Simulation summary

Q: What does optB86b-vdW give for ZrTiCu (#123)?
A: The atomic volume is 17.1 Å^3/atom.

Q: What does DFT-r2SCAN give for GaAl4As2Bi3 (#119)?
A: The atomic volume is 28.1 Å^3/atom.

Task: estimate the PET-OMat-S (machine-learned potential) result for MgPb2Se3 (#164) (under biaxial strain of -2.4% in the (0001) plane).
Answer: atomic volume 26.2 Å^3/atom

Task: estimate the HISS result for ordered YScSe1.5S0.5 (#6) (under biaxial strain of -2% in the (001) plane).
Answer: atomic volume 20.8 Å^3/atom

Q: What does BEEF-vdW give for Sn2S3 (#12)?
A: The atomic volume is 25.5 Å^3/atom.
When Sn2S3 (Pnma) is measured, the volume is 23.28 Å³/atom (diffraction).

Task: estimate the AM05 result for NaBi2TaO6 (#146) (under biaxial strain of +3% in the (10-10) plane).
Answer: atomic volume 15.0 Å^3/atom

Task: estimate the r2SCAN+D4 result for AuCa (Cmcm).
Answer: atomic volume 27.8 Å^3/atom

Task: estimate the vdW-DF3-opt1 result for SnGeSb2S5 (#160).
Answer: atomic volume 23.5 Å^3/atom

Task: estimate the r2SCAN-L result for PtIr2Cu3 (#187).
Answer: atomic volume 13.7 Å^3/atom

Q: What does DFT-r2SCAN give for AlB4N5 (R3m) (+1% biaxial strain in the (0001) plane)?
A: The atomic volume is 6.9 Å^3/atom.

Q: What does HISS+SOC give for L12 TiPt3 (#221) (under 4 GPa pressure)?
A: The atomic volume is 14.6 Å^3/atom.
When TiPt3 (Pm-3m) at ambient pressure is measured, the volume is 14.80 Å³/atom (diffraction).

Task: estimate the DFT-r2SCAN result for Hf4Al2CB (P-3m1).
Answer: atomic volume 17.2 Å^3/atom